Simulation summary

A-type Y2O3, (0001)-oriented surface, 11.8 Å film | DFT-LDA | ionization potential: 6.7 eV
ReTe2 [Pa-3], (001)-oriented surface, 13.1 Å film | MACE-MPA-0 (machine-learned potential) | surface energy: 0.7 J/m²
ReMoS2Te2 [Imm2], (110)-oriented surface, 15.1 Å film | GGA-PBEsol | work function: 4.7 eV
ordered Ba2Zr0.5Ti0.5SnO6 [I4/mmm] | GGA-PBEsol (remark: doubtful) | hole mass (harmonic mean over directions): 1.228 m_e
TaRb3O8 [I-42m] | DFT-LDA (remark: doubtful: it includes the strain energy of another functional's geometry) | energy of formation: -1.7 eV per atom
6R-TaS2, free-standing 2D crystal, 2 layers | GGA-PBE (remark: doubtful) | work function: 5.9 eV [lab value: TaS2 (P63/mmc): work function 5.6 eV]
AuNaF4 [I4/mcm], neutral native F interstitial (F_i), 24-atom cell, from the pure elements | GGA-PBE (remark: doubtful: it includes the strain energy of another functional's geometry) | defect formation energy: 0.8 eV
ordered In0.5GaAl0.5S3 [R3] | PET-OMat-S+D3(BJ) (machine-learned potential) | elastic Debye temperature: 335.3 K
RbCsSe3 [Cmc21] | GGA-PBE | volume: 38 Å³ per atom
ZrPtSi [Pnma], neutral Zr vacancy, 24-atom cell, from the pure elements | TPSS (remark: doubtful: it includes the strain energy of another functional's geometry) | defect formation energy: 4.3 eV
ordered Cd0.5Hg0.5Te [R3m], neutral Cd-site vacancy (V_Cd) (site 2 of 2), 32-atom cell | PBEsol+D3(BJ) | calculated gap between filled and empty levels: 0.000 eV
HgPd3 [P63/mmc] | DFT-LDA (remark: doubtful) | density of states within about 0.4 eV of the Fermi level: 0.784 states/eV per atom
akimotoite (MgSiO3) [R-3], (0001) surface, 9.2 Å film | r2SCAN meta-GGA | electron affinity: 0.7 eV
PtSeTe [P3m1], (11-20)-oriented surface, 7.8 Å film | GGA-PBE | density of states within about 0.2 eV of the Fermi level: 0.664 states/eV per atom
WMo3S6Se2 [P3m1], neutral Mo vacancy (site 1 of 3), 36-atom cell | GGA-PBE (remark: doubtful: the moment doesn't fit the electron count, so bands are partly filled on this k-mesh) | net spin moment of the cell: 1 μB | largest spin moment on one atom: 0.187 μB
Cu4NaS2O2 [P3m1] | MACE-MPA-0 (machine-learned potential) (remark: doubtful: the cell and its end members may not have kept one structure) | energy of mixing from NaCu4S4 and NaCu4O4 in the P-3m1 structure: 61.34 meV/atom
ordered Sc0.5In0.5N [R-3m], (11-20)-oriented surface, 8.2 Å film | GGA-PBE | mean distance to the nearest neighbour: 2.189 Å | distance between the film's outermost nuclei: 6.553 Å | shortest distance between two atoms: 2.081 Å
PbAl5Ba5 [P-6m2] | r2SCAN meta-GGA | density of states within about 0.4 eV of the Fermi level: 0.418 states/eV per atom
In2B3N5 [Imm2] | GGA-PBEsol | mean electronic relative permittivity: 6.780 | long-wavelength refractive index (mean over directions): 2.604
ordered NaReAs0.5P0.5 [P4mm], neutral As-site vacancy (V_As), under +3% of biaxial strain in the (001) plane, 24-atom cell, from the pure elements | optB88-vdW (remark: doubtful: it includes the strain energy of another functional's geometry) | defect formation energy: 2.9 eV
IrLaGe3 [I4mm], Si dopant on a Ge site (Si_Ge) (4-fold site), 6.67% Si | MS2 | density of states within about 0.4 eV of the Fermi level: 0.303 states/eV per atom
PdPt3Si4 [Pm] | GGA-PBEsol | density of states within about 0.4 eV of the Fermi level: 0.245 states/eV per atom
tetragonal SnO, free-standing 2D crystal, 3 layers | revPBE+D3(BJ) | ionization potential: 4.1 eV [lab value: SnO (P4/nmm): ionisation energy 4.65 eV (film, p-type, measured in air, photoelectron spectroscopy in air)]
MnP-type NiGe, (010)-oriented surface, 5.1 Å film | PET-OMat-S (machine-learned potential) | surface energy: 1.3 J/m²